{"compound": "MgGeTeO₆", "space_group": "P312", "method": "HSE06 hybrid DFT", "calculated least direct gap [eV]": 4.99, "calculated band gap with spin-orbit coupling [eV]": 4.86, "density [g/cm³]": 5.47, "energy above competing phases [meV/atom]": -9}
{"compound": "MnP-type nickel monosilicide", "space_group": "Pnma", "method": "r2SCAN meta-GGA", "shear modulus [GPa]": 93, "Young's modulus [GPa]": 239, "experiment": "NiSi (Pnma): Young's modulus = 132 GPa (average for polycrystalline thin film)"}
{"compound": "Th₂HTe₃", "space_group": "Pnma", "method": "r2SCAN meta-GGA", "formation energy [eV/atom]": -1.29}
{"compound": "Mg₃Ir₅B₂", "space_group": "Pbam", "method": "r2SCAN meta-GGA", "density [g/cm³]": 13.20, "energy above competing phases [meV/atom]": 11, "cohesive energy [eV/atom]": 5.80, "states at Fermi level [per eV per atom]": 0.30}
{"compound": "LiMgIn", "space_group": "P63/mmc", "method": "r2SCAN meta-GGA", "formation energy [eV/atom]": -0.25}
{"compound": "CaMgSb", "space_group": "I4/mmm", "method": "r2SCAN+rVV10", "formation energy [eV/atom]": -0.87}
{"compound": "ordered Ge₀.₅Si₀.₅O₂", "space_group": "P3₁21", "system": "ion: Cu, by: interstitial, directions: 1", "method": "HSE06 (on a learned potential's structures, which DFT didn't relax again where its forces were small, with any size correction from that potential's own relaxations, and in HSE06's lattice)", "migration barrier for interstitial Cu along the easiest path, by HSE06 [eV]": 0.095}
{"compound": "Ba₁₆HgMn₇I₄₈", "space_group": "P1̄", "method": "r2SCAN+U+rVV10", "bulk modulus [GPa]": 21}
{"compound": "Sb2Te2S", "space_group": "R-3m", "method": "HSE06 hybrid DFT", "calculated least direct gap [eV]": 0.34}
{"compound": "(112̄1) SrPd₅ surface", "space_group": "P6/mmm", "method": "DFT-LDA", "surface energy [J/m2]": 1.62}
{"compound": "Zn₂TaN₃", "space_group": "Cmc2₁", "method": "HSE06 hybrid DFT", "calculated band gap [eV]": 3.49, "experiment": "Zn2TaN3 (alloy, P63mc): band gap = 2.4 eV (film, UV-Vis absorption)"}
{"compound": "Ta₄Nb₂C₅", "space_group": "C2/m", "system": "dilute Ca solute", "method": "r2SCAN meta-GGA", "heat of solution of Ca [eV]": 0.62, "heat of solution of Ca at saturation [eV]": 0.64, "change of volume by one atom of Ca [Å³]": 5.3}
{"compound": "ZnBe₂Se₃", "space_group": "Cc", "system": "Sn(Se) center", "method": "the study of a defect (r2SCAN, against HSE06's band edges, with one trapped carrier's self-interaction removed)", "defect's formation energy in mid-gap, under the growth that favours it [eV]": 2.94}
{"compound": "MnGe", "space_group": "P6/mmm", "method": "r2SCAN meta-GGA", "volume [Å³/atom]": 15.2}
{"compound": "AgMg2InS4", "space_group": "Cm", "method": "r2SCAN meta-GGA", "volume [Å³/atom]": 23.6}
{"compound": "(102̄) LiAg₅Cd₄ surface", "space_group": "P1̄", "method": "r2SCAN meta-GGA", "surface energy [J/m2]": 0.77}
{"compound": "RbCuF₅", "space_group": "P4/mmm", "method": "r2SCAN meta-GGA", "volume [Å³/atom]": 16.4}
{"compound": "Zr₄GaC₂", "space_group": "Cmcm", "method": "r2SCAN+rVV10", "volume [Å³/atom]": 16.4}
{"compound": "RbInTe₂", "space_group": "I4/mcm", "method": "the study of doping limits (r2SCAN, against HSE06's band edges)", "n-type doping limit below the conduction-band bottom [eV]": -0.11}
{"compound": "(001) Na₂Se₂O₇ surface", "space_group": "P1̄", "method": "r2SCAN+rVV10", "surface energy [J/m2]": 0.35}
{"compound": "Mg32WPt16Sn15", "space_group": "Fmm2", "method": "r2SCAN meta-GGA", "largest atomic moment [μB]": 1.47, "magnetisation [T]": 0.04}
{"compound": "PuAl₂Ge", "space_group": "P4/mmm", "method": "r2SCAN meta-GGA", "shear modulus [GPa]": 65, "Young's modulus [GPa]": 154}
{"compound": "Li₆MnCl₈", "space_group": "Fm3̄m", "method": "r2SCAN+U", "bulk modulus [GPa]": 30}
{"compound": "Cu2ZnSnSe4", "space_group": "I-42m", "method": "DFT (PBEsol)", "bulk modulus [GPa]": 66}
{"compound": "ordered Cu₂Cd₀.₈₇₅Zn₀.₁₂₅O₄", "space_group": "I4̄", "method": "r2SCAN+U", "volume [Å³/atom]": 10.5}
{"compound": "Ba₂SrTeO₆", "space_group": "Fm3̄m", "method": "r2SCAN meta-GGA", "electron self-trapping energy [eV]": 0.70, "depth of the self-trapped electron's level [eV]": 2.29, "self-trapping energy of an electron on a metal or metalloid [eV]": 0.70}
{"compound": "(001) V₂Sb surface", "space_group": "P4/nmm", "method": "r2SCAN meta-GGA", "remark": "on (001), next to Sb", "barrier to splitting gaseous H2O in r2SCAN [eV]": 1.86, "barrier to splitting adsorbed H2O in r2SCAN [eV]": 1.96, "transition-state energy for splitting H2O in r2SCAN [eV]": 1.856, "energy of H2O's fragments side by side in r2SCAN [eV]": 1.38}
{"compound": "beryllium diboride", "space_group": "P6/mmm", "method": "r2SCAN meta-GGA", "volume [Å³/atom]": 7.1}
{"compound": "(010) Y₃Pd₂In₃ surface", "space_group": "Cmcm", "method": "r2SCAN meta-GGA", "work function [eV]": 3.22}
{"compound": "TaRhGa", "space_group": "P6̄2m", "method": "r2SCAN meta-GGA", "shear modulus [GPa]": 95, "Young's modulus [GPa]": 249}
{"compound": "In₃Mo₁₅Se₁₉", "space_group": "P2₁/m", "method": "r2SCAN meta-GGA", "density [g/cm³]": 6.51, "energy above competing phases [meV/atom]": 2, "cohesive energy [eV/atom]": 4.37, "states at Fermi level [per eV per atom]": 0.38}
{"compound": "NbGaGe", "space_group": "Cmcm", "system": "(010) surface", "method": "the study of adsorption in BEEF-vdW (on RPBE's structures)", "spread of the adsorption energy of H over BEEF-vdW's ensemble [eV]": 0.06}